Measurements on MgV2O6 (C2/m) find a = 9.279, b = 3.502, c = 6.731 Å (powder, X-ray diffraction, on the paper's own axes). Within r2SCAN meta-GGA, MgV2O6 in C2/m is found to have a lattice constant a of 9.741 Å, a lattice constant b of 3.447 Å and a lattice constant c of 7.014 Å.
Within DFT (PBE), the point defect Ir_Co in CsCl-type CoSi in Pm-3m (1 out of 16) is found to have a substitution energy of 0.47 eV.
monoclinic HfO2(001) in P2_1/c (film 5.3 angstroms in thickness) was studied in DFT (PBE), where its mean distance to the nearest neighbour equals 1.984 Å, its distance between the film's outermost nuclei equals 4.480 Å and its shortest distance between two atoms equals 1.973 Å.
InGa3N4 in Cm was studied in DFT (PBEsol), where its shortest distance between two atoms equals 1.921 Å.
As measured, Ag2Nb4O11 (R3c) has a band gap of 3.1 eV. Ag2Nb4O11 in R3c was studied in B3LYP, where its calculated widest gap near the Fermi level equals 4.120 eV and its calculated gap between filled and empty levels equals 4.120 eV.
Ta2VCN2(010) in Amm2 (film 13.6 angstroms in thickness) was studied in DFT (PBE), where its calculated band gap equals 0.00 eV.
The point defect N_O (site 6 of 8) in W2TiMoO8 in Cm (4.17% N substitution) was studied in rev-vdW-DF2, where its density of states within about 0.4 eV of the Fermi level equals 0.243 states/eV per atom.
Within r2SCAN meta-GGA, Bi substituting for Pb in Rb2PbCl6 in Fm-3m (1 in 4) is found to have a lattice constant a of 10.29 Å, a mean distance from the doped site to its 6 nearest neighbours of 2.598 Å and a change in volume per atom of 0.452 %.
Within r2SCAN meta-GGA, CdHg2Zn2Te5(010) in Imm2 (film 4.5 angstroms in thickness) is found to have a mean distance to the nearest neighbour of 2.666 Å, a distance between the film's outermost nuclei of 3.017 Å and a shortest distance between two atoms of 2.565 Å.
Within r2SCAN meta-GGA, a neutral H interstitial in YTiSi in P4/nmm (24-atom cell) is found to have a density of states within about 0.4 eV of the Fermi level of 0.595 states/eV per atom, a spin polarisation near the Fermi level of -9.40 % and a largest spin moment on one atom of 0.732 μB.
In the lab, NbC (Fm-3m) shows a = 4.469 Å (293 K). B1 NbC was studied in DFT (PBEsol), where its lattice constant a equals 4.448 Å.
Experiment gives Ge2Sb2Te5 (layered tetradymite-like, P-3m1) a formation enthalpy of -96.16 kJ/mol (298 K, silver-saturated, extrapolated from 455-505 K, EMF of galvanic cells). Within r2SCAN meta-GGA, Ge2Sb2Te5 in Cm is found to have a formation energy of -0.05 eV per atom.
Within rev-vdW-DF2, the neutral point defect V_Te (site 1 of 5) in Mo4S3Te5 in Pm (relative to the pure elements, supercell of 24 atoms) is found to have a formation energy of 2.59 eV.
WMoSe4 in C2/m was studied in DFT-LDA, where its volume equals 19.8 Å³ per atom.
Sr2ZrTiO6(100) in I4/m (film 11.2 angstroms in thickness) was studied in DFT (PBE), where its electron affinity equals 3.06 eV.
A 2D form of Ga6Te3Se2S was studied in DFT (PBEsol) (remark: doubtful), where its electron affinity equals 4.25 eV.